PBE gives Mg2Pb2Se3Te in P3m1 a volume per atom of 35.0 Å³ per atom.
PET-MAD-S 1.6 (machine-learned potential) gives CsCl-type CaPd a volume per atom of 21.4 Å³ per atom.
PBEsol gives tetragonal ordered PbHf$_{0.5}$Zr$_{0.5}$O$_{3}$ in P4/mmm a volume per atom of 14.1 Å³ per atom.
rVV10 gives TiCl2 in P-3m1 a volume per atom of 19.9 Å³ per atom.
MACE-MPA-0 (machine-learned potential) gives monoclinic Al$_{6}$FeMo in C2/m a volume per atom of 14.1 Å³ per atom.
PBE gives orthorhombic Cl$_{4}$MnNi in Cmmm a volume per atom of 20.7 Å³ per atom.
CHGNet 0.3.0 (machine-learned potential) gives orthorhombic Co$_{3}$PtSi$_{8}$ in Cmmm (under 4 GPa) a volume per atom of 13.2 Å³ per atom.
PBEsol predicts that monoclinic ordered TiSi$_{0.75}$Ge$_{0.25}$ in P2/m has a volume per atom of 14.7 Å³ per atom.
PET-OMat-S (machine-learned potential) predicts that tetragonal O$_{4}$VW in I-4m2 (F$_{222}$ starting geometry) has a volume per atom of 12.7 Å³ per atom.
MACE-MPA-0 (machine-learned potential) gives PbSn4S5 in I4/mmm (+2% uniaxial strain along [110]) a volume per atom of 25.9 Å³ per atom.
MACE-MPA-0 (machine-learned potential) predicts that VMnAlC in P3m1 (P3m1 order with 17% unlike pairs) has a volume per atom of 11.5 Å³ per atom.
SevenNet-0 (machine-learned potential) gives Ga4Al2N5P in P3m1 a volume per atom of 12.6 Å³ per atom.
LDA gives trigonal Cd$_{2}$S$_{2}$SeZn in P3m1 a volume per atom of 23.4 Å³ per atom.
revPBE gives Ni2AuBi in Fm-3m a volume per atom of 16.2 Å³ per atom.
PBE predicts that tetragonal Mo$_{3}$P in I-42m (+0.5% equibiaxial strain in (001)) has a volume per atom of 14.7 Å³ per atom. In the lab, unstrained Mo3P (I-42m) shows a volume of 14.46 Å³/atom (173 K, diffraction).
PBEsol gives trigonal SiTaTi in P3$_{2}$12 a volume per atom of 15.6 Å³ per atom.